Calculated properties

Compound & Space group & System & experimental value & Functional & Mean atomic volume [Å³ per atom] \\
\hline
brookite TiO₂ & - & - & volume = 10.72 Å³/atom (diffraction) & PET-MAD-S 1.6+D3(BJ) (machine-learned potential) & 10.6 \\
Li₆PO₅I & F-43m & - & - & r2SCAN & 11.4 \\
La₂RhIn₈ & P4/mmm & - & volume = 24.77 Å³/atom (293 K, diffraction) & r2SCAN & 25.3 \\
InCuS & R-3m & - & - & PBEsol & 21.6 \\
PtPd8 & I4/mmm & - & - & PBEsol & 14.6 \\
Hg₂CdSTe₂ & I-4m2 & - & - & r2SCAN & 32.1 \\
AgCu₂O₄ & Imma & - & - & MACE-MPA-0 (machine-learned potential) & 13.1 \\
C40 TaSi₂ & - & uniaxial strain ε = -1% along [11-20] & unstrained TaSi2 (P6422): volume = 14.47 Å³/atom (diffraction) & PBEsol & 14.3 \\
Ba₅Sb₂OSe & P4/mmm & - & - & MS1 & 37.6 \\
Ca2Co2CuO5 & Amm2 & +2% biaxial strain in the (001) plane & - & PET-OMat-S (machine-learned potential) & 12.7 \\
URuB₄ & Cmmm & - & - & PBEsol & 9.8 \\
Fe₃CoPt₄ & C2/m & - & - & EAM (force field) & 12.8 \\